With r2SCAN+rVV10, we obtain for BAlAsSb (Pmm2) an average volume per atom of 20.7 A^3/atom.
Calculations on wurtzite InP (P63mc) with GFN1-xTB (tight binding) yield an average volume per atom of 26.7 A^3/atom. Measurements on InP (F-43m) find a volume of 25.03 Å³/atom (diffraction).
With PBEsol, we obtain for In$_2$Ga (Cmcm) an average volume per atom of 23.0 A^3/atom.
Calculations on YBCO (YBa2Cu3O7) (-0.5% biaxial strain in the (001) plane) with PET-MAD-S 1.6 (machine-learned potential) yield an average volume per atom of 13.2 A^3/atom. When unstrained YBa2Cu3O7 (Pmmm) is measured, the volume is 13.33 Å³/atom (diffraction).
With optB88-vdW, we obtain for diamond cubic silicon (Fd-3m) an average volume per atom of 20.4 A^3/atom. As measured, it has a volume of 20.02 Å³/atom (298 K, diffraction).
With PBEsol, we obtain for NaAgHgO$_2$ (I4mm) (pressure: 7.5 GPa) an average volume per atom of 13.9 A^3/atom.
With SevenNet-0 (machine-learned potential), we obtain for HfZr$_2$N$_3$ (C2/m) (uniaxial [001] strain of -2%) an average volume per atom of 12.0 A^3/atom.
With PBEsol, we obtain for MgCd$_2$S$_2$Se (P3m1) an average volume per atom of 25.2 A^3/atom.